Calculated properties

Crystal & Symmetry & lab value & Method & Remark & Volume [Å^3/atom] \\
\hline
CsCaCl3 & P4/mbm & - & MACE-MPA-0+D3(BJ) (machine-learned potential) & doubtful & 32 \\
Nb4NiRu & P2/m & - & SevenNet-0 (machine-learned potential) & doubtful: it relaxed to a cell whose proportions differ from the given one's by over 8% & 17 \\
Cu2HfSTe2 & C2/m & - & r²SCAN & - & 23 \\
BaSrCa2Li & P4/mmm & - & r2SCAN+SOC & - & 48 \\
ZnAg & R-3m & ZnAg (Pm-3m): volume = 15.72 Å³/atom (diffraction) & r2SCAN+D3(BJ)-ATM+SOC & - & 16 \\
YNi3Cu2 & P6/mmm & - & HSE & - & 14 \\
BeZnO2 & I-42d & - & PET-OMAD-S+D3(BJ) (machine-learned potential) & - & 9 \\
RhNiCu2 & Fm-3m & - & mBEEF & - & 12 \\
Nb4V2Mo3 & P-3m1 & - & GGA-PBEsol & - & 16 \\
HfZrNiSi3 & Amm2 & - & GGA-PBEsol & - & 16 \\
NaLiMgSe2 & I-4m2 & - & r²SCAN & - & 23 \\
NbZr3C2N2 & Cmmm & - & AM05 & - & 12 \\